First-principles data

Task: estimate the DFT (r2SCAN) result for TaMo2C3 [P-6m2, hexagonal].
Answer: resistivity ρ at 300 K 27 μΩ cm

Task: estimate the DFT (r2SCAN) result for Mg3ZnO4 [Cmmm] (+1% biaxial strain in the (001) plane).
Answer: V/N 10 A^3/atom

Task: estimate the BEEF-vdW result for ZnBr2 [P-3m1, trigonal].
Answer: formation energy per atom -1.0 eV/atom
In experiments on ZnBr2 (I41/acd), the formation enthalpy is -328 kJ/mol (298 K).

Q: What does SevenNet-0 (machine-learned potential) give for Be2Zn3Se4Te [R3m, rhombohedral] (remark: without LO-TO splitting)?
A: The highest phonon wavenumber at q = 0 (without LO–TO splitting) is 515 cm⁻¹.

Q: What does DFT (PBEsol) give for TiCoGe [P-62m] (-2.4% uniaxial strain along [11-20])?
A: The D(E) averaged from about 0.2 eV below to about 0.2 eV above E_F is 0.766 states/eV per atom, the highest spin magnetic moment among all atomic sites is 0.000 μ_B, the strain energy is 5.271 meV atom⁻¹ and the uniaxial stress σ (positive in tension) is -5.428 GPa.

Q: What does BEEF-vdW give for RuNiP [F-43m, cubic]?
A: The computed electronic band gap is 0.0 eV.

Q: What does HSEsol give for ZrIn3 [I4/mmm]?
A: The computed electronic band gap is 0.0 eV.

Q: What does r2SCAN-L give for Rh [R-3m, rhombohedral]?
A: The V/N is 14 A^3/atom.
In the lab, Rh (Fm-3m) shows a volume of 13.75 Å³/atom (diffraction).

Q: What does DFT (r2SCAN) give for Y2NBi [P4/nmm] (+1% biaxial strain in the (110) plane)?
A: The D(E) averaged from about 0.2 eV below to about 0.2 eV above E_F is 0.066 states/eV per atom, the strain energy is 2.657 meV atom⁻¹ and the average in-plane stress (tensile positive) is 1.766 GPa.

Task: estimate the SevenNet-l3i5 (machine-learned potential) result for CaScSe2 [R-3m, rhombohedral].
Answer: bulk modulus B 65 GPa

Q: What does hybrid DFT (HSE06) give for Ba2TaSnO6 [P4/mmm, tetragonal] (uniaxially strained by +1.5% along [110], zero transverse strain)?
A: The D(E) averaged from about 0.2 eV below to about 0.2 eV above E_F is 0.076 states/eV per atom, the strain energy is 2.682 meV atom⁻¹ and the uniaxial stress σ (positive in tension) is 3.890 GPa.

Task: estimate the DFT (PBEsol) result for Zr2Co2BiSb [P-4m2, tetragonal] (superlattice with a 1 + 1 repeat).
Answer: m_h* (harmonic average over directions) 1.246 mₑ, Voigt–Reuss–Hill shear modulus 77.51 GPa, Hill-averaged Young's modulus 196.7 GPa, Poisson's ratio (Hill) 0.269, polycrystalline longitudinal elastic wave velocity v_l 5.129 km/s and aggregate shear-wave velocity V_S 2.883 km/s

Task: estimate the GAM result for Pt3Cd [Pm-3m, cubic] (+1.6% biaxial (001) strain at constant perpendicular cell length).
Answer: computed electronic band gap 0.0 eV

Task: estimate the DFT (PBEsol) result for ScPt3Al2 [P4/mmm].
Answer: min. optical phonon freq. at Γ (imag. as negative) 63.25 cm⁻¹

Q: What does AM05 give for Sc2Ga [I4/mmm, tetragonal]?
A: The D(E) averaged from about 0.2 eV below to about 0.2 eV above E_F is 1.001 states/eV per atom and the avg. Fermi velocity v_F is 2.374 10⁵ m/s.

Task: estimate the DFT (r2SCAN) result for TiVW2 [P4/mmm, tetragonal].
Answer: min. optical phonon freq. at Γ (imag. as negative) 96.81 cm⁻¹, 300 K lattice-scattering resistivity in the basal plane 17.45 μΩ cm, c-axis electron-phonon resistivity at 300 K 22.05 μΩ cm, EPC constant λ 0.964 and electronic mean free path at T = 300 K 3.179 nm

Q: What does HISS+SOC give for NaIrSe2 [R-3m]?
A: The max. Γ phonon freq. (computed cell) is 236.8 cm⁻¹.

Q: What does DFT (PBEsol) give for PdPt2As2 [R-3m]?
A: The D(E) averaged from about 0.2 eV below to about 0.2 eV above E_F is 0.386 states/eV per atom, the Voigt–Reuss–Hill shear modulus is 36.98 GPa, the Hill-averaged Young's modulus is 103.0 GPa, the C11 is 201.4 GPa, the C12 is 140.6 GPa and the C13 is 123.6 GPa.

Q: What does DFT (r2SCAN) give for Li3Ta2NbO9 [Cmmm]?
A: The formation energy per atom is -2.7 eV/atom.

Q: What does BEEF-vdW give for rock-salt CrN [Fm-3m, cubic]?
A: The net spin moment is 1.4 μB per atom.

Task: estimate the DFT (PBEsol) result for SrAgZn2In [Imm2, orthorhombic] (remark: without LO-TO splitting).
Answer: highest phonon wavenumber at q = 0 (without LO–TO splitting) 176 cm⁻¹

Task: estimate the DFT (r2SCAN) result for TiPdIrAu [I-4m2, tetragonal].
Answer: resistivity ρ at 300 K 17 μΩ cm

Task: estimate the DFT (r2SCAN) result for Sr2AgAuO4 [C2/m, monoclinic] (biaxially strained by +0.5% in the (100) plane).
Answer: strain energy 0.315 meV atom⁻¹ and average in-plane stress (tensile positive) 0.656 GPa

Q: What does PBEsol+SOC give for CdPd2Cu [Fm-3m, cubic]?
A: The D(E) averaged from about 0.2 eV below to about 0.2 eV above E_F is 0.234 states/eV per atom.

Task: estimate the r2SCAN+D3(BJ)-ATM result for Ga6PAs5 [C222, orthorhombic].
Answer: formation energy per atom -0.5 eV/atom

Q: What does WC give for Sn4GeSe5 [I4, tetragonal]?
A: The computed electronic band gap is 0.5 eV.

Task: estimate the r2SCAN+D3(BJ) result for Hf2Zr2S5Te3 [Pm, monoclinic].
Answer: V/N 26 A^3/atom

Task: estimate the DFT (PBEsol) result for Ag2HgSiS2Se2 [Fmm2, orthorhombic].
Answer: V/N 23 A^3/atom

Task: estimate the r2SCAN+rVV10 result for Ta2VMnCo2 [C2/m, monoclinic] (remark: doubtful).
Answer: net spin moment 0.5 μB per atom

Q: What does PBEsol+DMFT give for BaMnSO [P21/m, monoclinic] (keeping the BaCoSO lattice)?
A: The maximum dynamically screened moment of a d shell in the paramagnetic state is 4.722 μ_B and the largest instantaneous d-shell magnetic moment is 4.751 μ_B.

Task: estimate the TASK result for Ba3B2Sn3O12 [P-62m, hexagonal] (remark: doubtful).
Answer: m_h* (harmonic average over directions) 2.594 mₑ

Task: estimate the SevenNet-0 (machine-learned potential) result for CsAgI2 [P4/nmm, tetragonal].
Answer: C11 13.65 GPa, C12 18.10 GPa, C13 5.53 GPa, C33 18.56 GPa and C44 0.23 GPa